Calculated properties

[SevenNet-0 (machine-learned potential)] monoclinic Ti₆C₅N in C2/m: incompressibility = 274 GPa
[MACE-MPA-0 (machine-learned potential)] tetragonal Co₂MgGe in P4/mmm: incompressibility = 142 GPa
[EAM (force field)] hexagonal PtPd₅ in P6̄2m: incompressibility = 192 GPa
[GAM] tetragonal InCs₂F₅ in P4/mmm: incompressibility = 19 GPa
[SevenNet-0 (machine-learned potential)] Mg3HgS2Se2 in R3m: incompressibility = 48 GPa
[PET-OMat-S (machine-learned potential)] tetragonal GaNiCoTa in P4̄2m: incompressibility = 198 GPa
[SevenNet-0 (machine-learned potential)] hexagonal Ga₂RhHf₆ in P6̄2m: incompressibility = 112 GPa
[PET-MAD-S 1.6 (machine-learned potential)] monoclinic Sc₆PAs₅ in C2/m: incompressibility = 91 GPa
[r2SCAN+rVV10] SnSe in P63/mmc: incompressibility = 50 GPa; vs experimental value: SnSe (alpha-SnSe, GeS type, orthorhombic Pnma): bulk modulus = 31.1 GPa (synchrotron powder XRD in DAC)
[HSE] orthorhombic In₂Ba in Imma: incompressibility = 34 GPa
[GGA-PBEsol] SrHfTeO6 in P312, on the lattice of SrPtTeO6: incompressibility = 113 GPa
[PET-OMat-S (machine-learned potential)] orthorhombic VB₄ in Immm: incompressibility = 250 GPa